Calculated properties

Task: estimate the HSE result for Li2Ni3Si (space group R-3m).
Answer: minimum optical phonon frequency ω_min at the Γ point (imaginary modes negative) 118.1 cm⁻¹

Task: estimate the r²SCAN result for Sc2CrN3 (space group I4/mmm) (on the lattice of Sc2TiN3) (remark: without LO-TO splitting).
Answer: highest-frequency Γ mode without LO–TO splitting 635 cm⁻¹

Q: What does DSH give for ZnNaKS2 (space group C2/c, monoclinic)?
A: The calculated lowest direct bandgap is 4.560 eV.

Experiment gives unstrained NbCuO3 (C2/m) a volume of 13.54 Å³/atom (diffraction).
Task: estimate the PET-MAD-S 1.6 (machine-learned potential) result for NbCuO3 (space group C2/m, monoclinic) (+1.5% biaxial strain in the (100) plane).
Answer: atomic volume 14.0 Å^3/atom

Task: estimate the GGA-PBEsol result for LaAg2Si2 (space group Fmmm).
Answer: DOS within ~0.4 eV of EF 0.270 states/eV per atom

Q: What does r2SCAN-L give for MgSi (space group P21/m, monoclinic) (remark: doubtful: it includes the strain energy of another functional's geometry)?
A: The formation energy from the elements is 0.01 eV per atom.

Q: What does BEEF-vdW give for In3CuSb2Te2 (space group P-4m2, tetragonal) (-3% uniaxial strain along [100], other dimensions held)?
A: The E_strained − E_unstrained is 6.480 meV/atom and the uniaxial stress (+ tensile, − compressive) is -2.030 GPa.

Q: What does LDA give for CoAs2O6 (space group P-31m, trigonal) (remark: not the ground state; doubtful: it includes the strain energy of another functional's geometry)?
A: The formation energy from the elements is -1.33 eV per atom.

Q: What does B3LYP give for B2NP (space group P-4m2, tetragonal) (-1% biaxial strain in the (001) plane)?
A: The calculated band gap is 2.18 eV.

Q: What does rSCAN give for SnScMg2 (space group P4/mmm, tetragonal)?
A: The DOS within ~0.2 eV of EF is 0.350 states/eV per atom and the average vF is 6.799 10⁵ m/s.

Task: estimate the HSE result for Zn3Cd2S2Te3 (space group R3m, rhombohedral) (at 1 GPa).
Answer: calculated band gap 0.96 eV

Task: estimate the GGA-PBEsol result for Mn2CaP2 (space group P21/m, monoclinic) (remark: doubtful).
Answer: density ρ 4.630 g/cc, ⟨dNN⟩ 2.381 angstrom, lattice constant a 6.567 angstrom, b 3.439 angstrom, cell length c 6.764 angstrom and lattice angle β of the conventional cell 95.71 degrees